Computed values

When ordered CdSe<sub>0.2</sub>Te<sub>0.8</sub> (I-4m2, #119) is calculated with Stillinger-Weber (force field), the volume is 33 Å³/atom.
We ran MACE-MPA-0 (machine-learned potential) on Li<sub>3</sub>AlGa<sub>2</sub>O<sub>6</sub> (Cm, #8) and found that its volume is 11 Å³/atom.
When Mg2AgAuO4 (Cmmm) is calculated with r2SCAN meta-GGA, the volume is 12 Å³/atom.
When MgLuScB6 (P-6m2) is calculated with PET-MAD-S 1.6 (machine-learned potential), the volume is 10 Å³/atom.
We ran SevenNet-0 (machine-learned potential) on HfPt<sub>2</sub>O<sub>6</sub> (P-31m, #162) and found that its volume is 12 Å³/atom.
When ordered Ti<sub>3</sub>Te<sub>0.5</sub>Se<sub>0.5</sub> (Pm-3, #200) is calculated with PET-OMat-S (machine-learned potential), the volume is 17 Å³/atom.
When Bi<sub>2</sub>Se<sub>2</sub>Te (Immm, #71) is calculated with PET-OMat-S+D3(BJ) (machine-learned potential) (remark: doubtful: it relaxed to a cell whose proportions differ from the given one's by over 8%), the volume is 33 Å³/atom. In experiments on Bi2Se2Te (R-3m), the volume is 29.43 Å³/atom (diffraction).
We ran r2SCAN meta-GGA on SrAuAs (I41md) and found that its volume is 25 Å³/atom.
When CdZn<sub>2</sub>STe<sub>2</sub> (C222, #21) is calculated with DFT (PBEsol), the volume is 24 Å³/atom.
When UWN<sub>4</sub> (P4/mmm, #123) is calculated with DFT (PBEsol), the volume is 11 Å³/atom.
We ran r2SCAN+D3(BJ) on alpha-ZrNI and found that its volume is 24 Å³/atom.
We ran DFT (PBEsol) on La<sub>2</sub>Co<sub>2</sub>Ge<sub>2</sub>N (C2/m, #12) and found that its volume is 17 Å³/atom.